First-principles data

| compound | space group | case | functional | remark | result | experiment |
|---|---|---|---|---|---|---|
| Heusler AlCu$_2$Hf | Fm$\bar{3}$m | - | LDA | - | DOS near E$_F$ (about ±0.2 eV) 0.295 states/eV per atom; average Fermi velocity 7.733 10⁵ m/s; polycrystalline shear modulus in the Voigt-Reuss-Hill approximation 57.43 GPa; VRH Young's modulus 153.9 GPa; single-crystal elastic constant C11 208.1 GPa; single-crystal elastic constant C12 136.1 GPa | - |
| OsAsS | P2$_1$/c | lattice parameters set to FeAsS values | HSE06 | - | computed smallest valence-to-conduction band gap at the same k-point 2.416 eV | - |
| YCu | Pm-3m | - | r²SCAN | - | V/N 20.8 Å3/atom | - |
| cubic Laves phase Ir$_2$La | - | - | r²SCAN | doubtful | e-ph coupling constant 0.268 | - |
| SnKAs | P6$_3$mc | - | PBEsol | - | single-crystal elastic constant C33 39.51 GPa; single-crystal elastic constant C44 15.74 GPa; Poisson's ratio (Hill) 0.245; polycrystalline longitudinal sound velocity 3.460 km/s; S-wave velocity of the polycrystalline material 2.010 km/s; Θ$_D$ (elastic) 211.4 K | - |
| RuWSi | F$\bar{4}$3m | - | RPBE | - | V/N 16.7 Å3/atom | - |
| SiC | P-6m2 | - | PBEsol | - | hole eff. mass (directional harmonic avg.) 0.547 m_0; polycrystalline shear modulus in the Voigt-Reuss-Hill approximation 157.8 GPa; VRH Young's modulus 374.6 GPa; single-crystal elastic constant C11 475.0 GPa; single-crystal elastic constant C12 90.49 GPa | SiC (hexagonal, P63mc): Young's modulus = 400 GPa; SiC (phase not stated): hole mass = 1 m_e, shear modulus = 174 GPa |
| zinc-blende AlAs | F-43m | - | PBEsol | - | V/N 22.9 Å3/atom | volume = 22.67 Å³/atom (diffraction) |
| fluorite-type SrCl$_2$ | - | P = 1 GPa | WC | - | computed smallest valence-to-conduction band gap at the same k-point 5.381 eV | SrCl2 (Fm-3m) at ambient pressure: band gap = 7.5 eV |
| Al$_2$CuNi | P4/mmm | - | r²SCAN | - | Θ$_D$ (elastic) 515.5 K | - |
| GaAlP2 | P-4m2 | -1% biaxial strain in the (001) plane | SevenNet-0 (machine-learned potential) | - | E$_{strained}$ − E$_{unstrained}$ 1.217 meV atom⁻¹; avg. in-plane stress (+ = tension) -0.938 GPa | - |
| Ba$_4$SeO$_3$ | Pm$\bar{3}$m | - | PBEsol | - | Θ$_D$ (elastic) 272.6 K | - |
| CoRuSi$_2$ | P4/mmm | - | LDA | - | single-crystal elastic constant C13 176.5 GPa; single-crystal elastic constant C33 453.7 GPa; single-crystal elastic constant C44 77.97 GPa; Poisson's ratio (Hill) 0.348; polycrystalline longitudinal sound velocity 6.960 km/s; S-wave velocity of the polycrystalline material 3.363 km/s | - |
| TiZr$_3$N$_4$ | Cmmm | - | r²SCAN | - | DOS near E$_F$ (about ±0.2 eV) 0.390 states/eV per atom | - |
| BaGe | Cmcm | - | PBE | - | V/N 33.8 Å3/atom | volume = 32.45 Å³/atom (diffraction) |
| rock-salt ZrC | Fm-3m | - | PBE | - | V/N 13.2 Å3/atom | volume = 12.98 Å³/atom (298 K, diffraction) |
| AlBNP | P3m1 | +0.5% uniaxial strain along [11-20] | PBE | - | V/N 11.7 Å3/atom | - |
| rock-salt BaS | Fm-3m | - | PBEsol | - | bulk modulus 46 GPa | bulk modulus = 39.42 GPa (powder) |
| TiTaC | R3m | - | r²SCAN | - | E$_f$ -0.68 eV atom⁻¹ | - |
| Lu | P63/mmc | at 0.5 GPa | PET-OMAD-S (machine-learned potential) | - | bulk modulus 49 GPa | Lu (hcp, P63/mmc) at ambient pressure: bulk modulus = 47.6 GPa |
| delafossite GaCuO$_2$ | - | - | PBEsol | - | polycrystalline shear modulus in the Voigt-Reuss-Hill approximation 61.38 GPa; VRH Young's modulus 164.0 GPa; single-crystal elastic constant C11 243.3 GPa; single-crystal elastic constant C12 86.85 GPa; single-crystal elastic constant C13 107.0 GPa; single-crystal elastic constant C33 496.9 GPa | - |
| PtMo$_2$Ti | P4$_2$/mmc | - | EAM (force field) | - | V/N 16.4 Å3/atom | - |
| LiI | Fm$\bar{3}$m | - | HSE06@PBE | - | computed band gap 5.25 eV | band gap = 5.9 eV |
| zinc-blende CdTe | - | +2.25% biaxial strain parallel to (111), zero out-of-plane strain | PW91 | - | computed band gap 0.54 eV | unstrained CdTe (cubic, F-43m): band gap = 1.44 eV (direct) |